DFT results

PBE0 run on cubic Ba₂O₆TaYb (space group No. 225) finished: calculated least direct gap = 5.80 eV
revPBE run on α-MnMoO4 (space group C2/m) finished: lattice constant a = 10.675 Å, lattice constant b = 9.731 Å, lattice constant c = 7.222 Å, cell angle β = 105.64 degrees; vs measured: a = 10.469, b = 9.516, c = 7.143 Å (single crystal, single-crystal X-ray diffraction, on the paper's own axes)
PBE+D3 run on tetragonal CoF₂ (space group No. 136) (remark: D3 may have made this false; in its own antiferromagnetic order) finished: magnetic moment = 0.00 μB per atom
revTPSS run on gamma-AlTi finished: magnetic moment = 0.00 μB per atom
DFT-PBE run on Pb3BiV3O12 (space group Cc) finished: volume = 17.4 Å³ per atom
DFT (LDA) run on trigonal AgSe₂Tl (space group No. 162) (remark: it relaxed far from the starting structure) finished: calculated band gap = 0.00 eV; vs measured: AgSe2Tl (phase not stated): band gap 0.7 eV
r2SCAN+rVV10 run on buetschliite (C₂CaK₂O₆) finished: elastic constant C33 = 57.7 GPa, elastic constant C44 = 12.3 GPa, elastic constant C66 = 46.1 GPa
CAM-B3LYP run on Mn3Ta2O8 (space group I41/a), on the r2SCAN+U structure finished: calculated least direct gap = 6.98 eV